Calculated properties

WC-type VN
functional: MACE-MPA-0 (machine-learned potential)
remark: without LO-TO splitting
maximum zone-center phonon frequency (no LO-TO splitting): 353 cm-1

In3Cu5O4 in Cm
functional: MACE-MPA-0 (machine-learned potential)
remark: without LO-TO splitting
maximum zone-center phonon frequency (no LO-TO splitting): 626 cm-1

O6 Pb2 Sn1 Ti1 in I4/m
functional: GGA-PBE
remark: without LO-TO splitting
maximum zone-center phonon frequency (no LO-TO splitting): 733 cm-1

As1 Ca1 I1 Mg1 in Pmm2
functional: GGA-PBE
remark: without LO-TO splitting
maximum zone-center phonon frequency (no LO-TO splitting): 325 cm-1

O6 Si2 Sn1 in C2/c, ε$_{biax}$ = -0.5% in the (100) plane
functional: GGA-PBEsol
remark: without LO-TO splitting
maximum zone-center phonon frequency (no LO-TO splitting): 1103 cm-1

tetragonal GeO$_2$
functional: GGA-PBEsol
remark: without LO-TO splitting
maximum zone-center phonon frequency (no LO-TO splitting): 834 cm-1
experiment: highest zone-centre phonon = 870 cm⁻¹ (rutile, single crystal, nonpolarized backscattering Raman)

rock salt TiC
functional: r²SCAN
remark: doubtful; without LO-TO splitting
maximum zone-center phonon frequency (no LO-TO splitting): 514 cm-1

Nb1 P1 in I4$_1$md, -3% biaxial strain in (001), no Poisson relaxation
functional: GGA-PBEsol
remark: without LO-TO splitting
maximum zone-center phonon frequency (no LO-TO splitting): 416 cm-1
experiment: unstrained Nb1 P1 (I41md): highest zone-centre phonon = 391 cm⁻¹ (single crystal, Raman at room temperature)

Cu2O in Pn-3m, -1.5% uniaxial strain along [111]
functional: PBE+U
remark: without LO-TO splitting
maximum zone-center phonon frequency (no LO-TO splitting): 591 cm-1
experiment: unstrained Cu2O (cuprite, Pn-3m): highest zone-centre phonon = 605 cm⁻¹ (single crystal, infrared reflectance with Kramers-Kronig transformation)

Cs1 Na1 Se1 in F-43m
functional: PBE+D3(BJ)+SOC
remark: without LO-TO splitting
maximum zone-center phonon frequency (no LO-TO splitting): 126 cm-1

IrCo3Si4 in R3
functional: rVV10
remark: without LO-TO splitting
maximum zone-center phonon frequency (no LO-TO splitting): 414 cm-1

MgCdGe2O6 in R3
functional: SevenNet-l3i5+D3(BJ) (machine-learned potential)
remark: without LO-TO splitting
maximum zone-center phonon frequency (no LO-TO splitting): 678 cm-1

B1 Sn2 Ta1 in P3m1
functional: r²SCAN
remark: without LO-TO splitting
maximum zone-center phonon frequency (no LO-TO splitting): 464 cm-1

rock salt CaO, at 0.5 GPa
functional: PW91
remark: without LO-TO splitting
maximum zone-center phonon frequency (no LO-TO splitting): 265 cm-1
experiment: CaO (Fm-3m) at ambient pressure: highest zone-centre phonon = 311 cm⁻¹

Hf1 S1 Se3 Zr1 in P3m1
functional: PBE+D3(BJ)
remark: without LO-TO splitting
maximum zone-center phonon frequency (no LO-TO splitting): 314 cm-1

CdZn2Te3 in P63mc
functional: GGA-PBEsol
remark: without LO-TO splitting
maximum zone-center phonon frequency (no LO-TO splitting): 196 cm-1